Formula; Space group; Case; Theory; Volume per atom [Å^3/atom]; experiment
V5Ru; #123; -; SevenNet-0 (machine-learned potential); 13; -
Mg2CdZnS4; #156; P3m1 atomic arrangement with 40% mixed pairs; DFT-r2SCAN; 23; -
Sr2CoGe; #160; under uniaxial strain of -2% in the [0001] direction; DFT-r2SCAN; 30; -
Pb6SSe4Te; P3m1; +1.2% biaxial strain in the (0001) plane; SevenNet-0 (machine-learned potential); 31; -
Pt2In3; #164; under uniaxial strain of -4.5% in the [0001] direction; DFT-PBEsol; 19; -
MgY2Pd3; P4/mmm; -; OFR2; 19; -
Nb2WReS8; #25; Pmm2 atomic arrangement with 57% mixed pairs; r²SCAN+rVV10; 19; -
wurtzite CdTe; P63mc; -; Stillinger-Weber (force field); 34; CdTe (F-43m): volume = 34.01 Å³/atom (diffraction)
TaPt4Se8Te2; P3m1; -; optPBE-vdW; 24; -
AgCu2MnSe4; #39; -; DFT-r2SCAN; 22; -
Cu2ZnTiS2Se2; #40; -; DFT-r2SCAN; 20; -
PtCu3Al6; #156; biaxially strained by +1.2% in the (0001) plane; PET-OMat-S (machine-learned potential); 16; -
Sn5SSe3Te; #107; -; SOGGA11; 26; -
RbGeCl3; #38; -; DFT-r2SCAN; 29; RbGeCl3 (P21/m): volume = 30.86 Å³/atom (diffraction)
tetragonal pentaerythritol (C5H12O4); -; P = 8 GPa; SevenNet-l3i5+D3(BJ) (machine-learned potential); 6; C5H12O4 (I-4) at ambient pressure: volume = 7.49 Å³/atom (15 K, diffraction)
LaAu2Zn2; I4/mmm; -; DFT-HSE06; 21; -
Ti12Cu3Ni; I4/mmm; +2% uniaxial strain along [110]; DFT-r2SCAN; 16; -
TiPt2; I41/amd; -; MACE-MPA-0 (machine-learned potential); 15; -
Co3AsO8; #166; P = 20 GPa; DFT-PBEsol; 9; -
Hf3Pt; #223; -; r²SCAN+rVV10; 19; -
HfTiGe2O8; #44; -; BEEF-vdW; 11; -
MoRu3Si2; #123; -; DFT-r2SCAN; 13; -
InAl5As4P2; P3m1; -; GFN1-xTB (tight binding); 22; -
WRh2Al; P4/mmm; +1% biaxial strain in the (100) plane; DFT-r2SCAN; 14; -